Calculated properties

[revTPSS] cassiterite (O2Sn), (001)-oriented surface, 4.8 Å thick film: computed band gap = 0.7 eV; vs experimental value: bulk O2Sn (tetragonal, P42/mnm): band gap 3.6 eV
[PBE] TiSi (titanium silicide) (Cmmm, orthorhombic), (010)-oriented surface, 16.4 Å thick film: density of states within about 0.2 eV of the Fermi level = 0.647 states/eV per atom
[PBEsol] BaSr2O3 (P-3m1), (10-10) surface, 6.4 Å film: ionization energy = 1.5 eV
[PBEsol] Ta2O5 (tantalum oxide) (Pmmn, orthorhombic): lattice constant a = 3.845 Å, lattice constant b = 13.02 Å, lattice constant c = 3.867 Å
[AM05] KYS2 (potassium yttrium sulfide) (R-3m, rhombohedral): volume = 26 Å³/atom; vs experimental value: volume 25.54 Å³/atom (293 K, diffraction)
[PBEsol] TaNb5As3P3 (Cm): density of states within about 0.4 eV of the Fermi level = 0.259 states/eV per atom
[PBEsol] ZrNiGe2 (zirconium nickel germanide) (Pmn2_1, orthorhombic), (100)-oriented surface, 5.9 Å thick film: density of states within about 0.2 eV of the Fermi level = 0.585 states/eV per atom
[AM05] N2STi2 (Cmc2_1, orthorhombic): mean electron mass = 1.03 m_e